Computed values

PBE run on Au2InSn in P4/mmm, #123 (remark: doubtful) finished: density of states within about 0.2 eV of the Fermi level = 0.352 states/eV per atom
r²SCAN run on Ta4Nb2N3 in Cm, #8 finished: lattice constant a = 5.306 Å, lattice constant b = 9.164 Å, lattice constant c = 4.951 Å, density = 13.13 g/cm³, mean distance to the nearest neighbour = 2.150 Å, β of the conventional cell = 90.05 °
PBE run on Co4NiSi10 in C2/m, #12 finished: density of states within about 0.4 eV of the Fermi level = 0.289 states/eV per atom
HSE06@PBE run on ordered Ge0.5Si0.5O2 in P321, #150, ε_[0001] = +2%, uniaxial finished: calculated smallest direct gap = 5.518 eV
PBE run on CuAu-ordered In0.5Ga0.5P in P-4m2, #115 finished: calculated smallest direct gap = 0.992 eV; vs experiment: In0.5Ga0.5P (alloy, F-43m): band gap 1.98 eV
PBE run on ZrSiC2 in R3m, #160, ε_[0001] = +1.6%, uniaxial finished: hole mass (harmonic mean over directions) = 0.769 m_e, energy relative to the unstrained cell = 3.238 meV/atom, uniaxial stress, positive in tension = 4.836 GPa
RPBE run on GaSb, two-dimensional crystal finished: calculated band gap = 0.00 eV
WC run on LiPtAl2 in Fm-3m, #225 finished: volume = 13.9 Å³ per atom; vs experiment: volume 13.44 Å³/atom (diffraction)
B3LYP run on Hf2SnO6 in P-3m1 finished: calculated band gap = 4.41 eV
PET-OMat-S (machine-learned potential) run on TiNbO4 in Cmmm, #65 finished: volume = 11.5 Å³ per atom
r²SCAN run on Nb2WTiO8 in Pm, #6, (001) in-plane biaxial strain of +0.8% finished: volume = 11.4 Å³ per atom
EAM (force field) run on Fe8Co5Ni3 in P2/m, #10, (001) biaxial strain, ε∥ = +1.6%, ε⊥ = 0 (remark: doubtful: it relaxed to a cell whose proportions differ from the given one's by over 8%) finished: energy relative to the unstrained cell = 6.557 meV/atom, mean in-plane stress, positive in tension = 5.563 GPa